{"compound": "Ni3Si", "space_group": "Pm-3m", "system": "at 3 GPa", "method": "DFT (PBE)", "mean magnitude of the group velocity on the Fermi surface [10⁵ m/s]": 1.674}
{"compound": "InGaO3 II", "system": "pressurized to 6 GPa", "method": "GLLB-SC", "theoretical bandgap energy [eV]": 3.9, "measured": "InGaO3 (β-Ga2O3 type, C2/m) at ambient pressure: band gap = 3.3 eV (approximate)"}
{"compound": "rhombohedral Sr2NH", "space_group": "No. 166", "method": "PET-OMAD-S (machine-learned potential)", "shear modulus (VRH average) [GPa]": 47.10, "aggregate Young's modulus Y (VRH) [GPa]": 105.0, "elastic stiffness constant C11 [GPa]": 105.5, "elastic stiffness constant C12 [GPa]": 25.70, "elastic stiffness constant C13 [GPa]": 8.32, "elastic stiffness constant C33 [GPa]": 112.7}
{"compound": "hexagonal TiP", "space_group": "No. 194", "method": "DFT (PBEsol)", "formation energy [eV per atom]": -1.2, "measured": "TiP (hexagonal, P63/mmc): formation enthalpy = -283 kJ/mol (298 K)"}
{"compound": "L1₁-ordered PtCu", "system": "pressurized to 15 GPa", "method": "DFT (PBEsol)", "mean magnitude of the group velocity on the Fermi surface [10⁵ m/s]": 7.810, "intraband plasma frequency ωp (isotropic average) [eV]": 7.356, "ħω_p,ab [eV]": 8.212, "bare c-axis plasma frequency ωp,c [eV]": 5.239, "ρ × λ (directional average) [10⁻¹⁶ Ω m²]": 7.830, "(ρλ)_ab [10⁻¹⁶ Ω m²]": 6.415}
{"compound": "OsO2", "space_group": "P42/mnm", "method": "DFT (PBE)", "volume per atom [Å³/atom]": 11, "measured": "volume = 10.75 Å³/atom (diffraction)"}
{"compound": "tetragonal TlInSe2", "space_group": "No. 140", "method": "DFT (PBEsol)", "volume per atom [Å³/atom]": 27, "measured": "volume = 27.90 Å³/atom (diffraction)"}
{"compound": "HfRh3", "space_group": "Pm-3m", "method": "DFT (PBEsol)", "density of states within about 0.2 eV of the Fermi energy [states/eV per atom]": 0.905, "mean magnitude of the group velocity on the Fermi surface [10⁵ m/s]": 4.248, "shear modulus (VRH average) [GPa]": 126.1, "aggregate Young's modulus Y (VRH) [GPa]": 323.7, "elastic stiffness constant C11 [GPa]": 356.0, "elastic stiffness constant C12 [GPa]": 195.1}